Simulation summary

Compound, Symmetry, Case, measured, Functional, Remark, Volume [Å³ per atom]
PbTiO2Te, I4mm, at 10 GPa, -, r2SCAN, -, 16.1
TlHg3O2, #51, -, -, PBE+D3, -, 24.2
ferroelectric lithium niobate, -, -, "volume = 10.62 Å³/atom (293 K, diffraction)", BLYP, -, 11.3
ThCr2Si2-type PrCo2Si2, I4/mmm, +1.6% biaxial strain in the (001) plane, -, CHGNet 0.3.0 (machine-learned potential), -, 15.9
barium yttrium tantalate, #123, +2% [110] uniaxial strain, -, PBEsol, -, 15.2
KMgScN2, #115, +2.4% [001] uniaxial strain, -, PBE+rVV10L, -, 19.7
Ti2CuAl3, #8, (010)-plane biaxial strain: +0.75%, -, MACE-MPA-0 (machine-learned potential), -, 15.4
GeSi5, I-4m2, -, -, LAK, -, 20.9
CaCl2-type calcium bromide, #58, +1% [010] uniaxial strain, unstrained CaBr2 (Pnnm): volume = 32.74 Å³/atom (diffraction), PBEsol, -, 32.0
BaPbHf2O6, #8, -, -, PBEsol, doubtful: it relaxed to a cell whose proportions differ from the given one's by over 8%, 14.3
BiSb7, #160, -, -, r2SCAN+D3(BJ), -, 31.4
ZnMgBr2I2, #25, -, -, PBE+D3(BJ), -, 33.3
InGa3O6, R-3, R-3 order with 12% unlike pairs, -, MACE-MPA-0 (machine-learned potential), -, 10.8
CoFe, #25, -, CoFe (Pm-3m): volume = 11.66 Å³/atom (diffraction), PBEsol, -, 10.9
Tb4Fe3B6, #12, -, -, PBE, -, 13.8
alpha-tin, -, -, volume = 34.19 Å³/atom (diffraction), PET-OMAD-S (machine-learned potential), -, 34.8
SnSiO4, #65, (010)-plane biaxial strain: +1%, -, PBEsol, -, 10.1
Sn2CGe, #25, -, -, PET-OMAD-S (machine-learned potential), -, 21.7
SnGe2S3, #164, -, -, PBEsol, -, 21.0
Mn2SeTe, #156, -, -, LAK, not the ground state, 30.3
Y2Sc2InN5, #12, -, -, PET-OMat-S (machine-learned potential), -, 13.1
Sr2HfMnO6, #123, (001)-plane biaxial strain: -1.2%, -, PET-OMat-S (machine-learned potential), not the ground state, 12.8
Hf2SnGeO8, #71, pressure: 10 GPa, -, PBE, -, 11.4
HfTa2CN2, P3m1, -, -, PBEsol, -, 11.0